Simulation summary

PBEsol+D3(BJ) gives CaCd2As2 (P-3m1) a hole effective mass (harmonic mean over directions) of 0.089 m₀.
r²SCAN predicts that SnSiO4 (P2) (remark: doubtful: it includes the strain energy of another functional's geometry) has a formation enthalpy of -2.28 eV/atom.
HSE03 gives SnGeO4 (Cmmm) a calculated lowest direct bandgap of 2.607 eV.
GGA-PBE predicts that LaZn3Si2 (P6/mmm) has a softest optical mode frequency at q = 0 (negative if unstable) of 65.84 cm⁻¹.
PET-OMAD-S+D3(BJ) (machine-learned potential) predicts that NaSrIn3P4 (P-43m) (ε_biax = +3% in the (001) plane, all other strains zero) has an E_strain of 16.24 meV atom⁻¹ and a ⟨σ_∥⟩ (tension positive) of 3.055 GPa.
GGA-PBEsol gives Ru5Cu2Al7 (P4/mmm) (biaxially strained by +2.4% in the (001) plane) (remark: doubtful: the average over energy may be far from the value at the Fermi level itself, and can even change the other way) a density of states N(E) averaged over approximately E_F ± 0.4 eV of 0.483 states/eV per atom.
r²SCAN gives AlBNP (P3m1) (biaxially strained by -3% in the (0001) plane) a hole effective mass (harmonic mean over directions) of 0.372 m₀, an E_strain of 32.16 meV atom⁻¹ and a ⟨σ_∥⟩ (tension positive) of -15.69 GPa.
Experiment gives unstrained HgSe (F-43m) a shear modulus of 14.8 GPa (isotropic average of measured elastic constants) and a C44 of 22.7 GPa (ultrasonic wave velocities). RPBE gives zinc blende mercury selenide (fixed CdSe cell) a shear modulus (VRH average) of 12.78 GPa, a Young's modulus E in the Hill approximation of 35.26 GPa and an elastic stiffness coefficient c44 of 21.12 GPa.
PET-OMat-S (machine-learned potential) gives LaScSb4 (Amm2) a mean atomic volume of 27.5 Å^3/atom.
PBEsol+D3 predicts that BiGaS3 (R3c) has a mean atomic volume of 21.4 Å^3/atom.
GGA-PBEsol gives Sr3Ru2O7 (I4/mmm) (-1.2% uniaxial strain along [001]) a magnetization M of 0.31 μB per atom.
As measured, unstrained CdTe (cubic, F-43m) has a density of 5.87 g/cm³ (300 K). r²SCAN predicts that NaCl-type cadmium telluride (biaxially strained by -1.5% in the (001) plane) has a calculated density of 7.203 g/cm³, a mean nearest-neighbour distance of 2.997 angstrom, a shortest Te–neighbor distance in the first coordination shell of 2.997 angstrom, a longest center-to-vertex distance in the Te coordination polyhedron of 3.081 angstrom and a strain component in the direction normal to (001) of 1.266 %.
PBE+D3(BJ) gives Cu2CdSnO4 (C2/m) (biaxially strained by -1% in the (001) plane) a mean atomic volume of 14.3 Å^3/atom.
GGA-PBEsol gives a free-standing 2D crystal of RuCoCl6 a calculated energy band gap of 0.00 eV.
r²SCAN gives RhCo (P3m1) (remark: doubtful: it includes the strain energy of another functional's geometry) a formation enthalpy of 0.06 eV/atom.
CHGNet 0.3.0 (machine-learned potential) predicts that CsCl-type cobalt aluminide (biaxially strained by +1% in the (001) plane) has a softest optical mode frequency at q = 0 (negative if unstable) of 207.7 cm⁻¹.
PET-OMat-S (machine-learned potential) predicts that MnFePtNi (Pmm2) (biaxially strained by +2% in the (010) plane) has a mean atomic volume of 13.3 Å^3/atom.
GGA-PBE predicts that Ni3Cu (Cmmm) has a mean atomic volume of 11.2 Å^3/atom.
LDA predicts that ZrCoP (F-43m) (remark: without LO-TO splitting) has a highest phonon wavenumber at q = 0 (without LO–TO splitting) of 311 cm⁻¹.
PBE+D3(BJ) gives HfZrSi2O8 (Amm2) (pressure: 6 GPa) a cell parameter a of 3.557 angstrom, a unit cell dimension b of 6.095 angstrom, a cell parameter along the c axis of 11.20 angstrom, a calculated density of 6.208 g/cm³, a mean nearest-neighbour distance of 1.858 angstrom and a shortest O–neighbor distance in the first coordination shell of 1.725 angstrom.
MACE-MPA-0 (machine-learned potential) gives PbSnCTe (R3m) (remark: doubtful: it includes the strain energy of another functional's geometry) a formation enthalpy of 0.65 eV/atom.
MACE-MPA-0 (machine-learned potential) predicts that Ti3CoPd2Ge3 (Amm2) has a bulk modulus of 152 GPa.
Measurements on unstrained BaZrO3 (cubic perovskite, Pm-3m) find a smallest direct gap of 4.86 eV (UV-visible transmittance). HSEsol predicts that cubic barium zirconate (Pm-3m) (shear strain of +2.25% between the [001] and [110] directions) has a calculated lowest direct bandgap of 4.745 eV.
LDA gives GeBiSbSe4 (R3m) (biaxially strained by +0.75% in the (0001) plane) a density of states N(E) averaged over approximately E_F ± 0.2 eV of 0.356 states/eV per atom.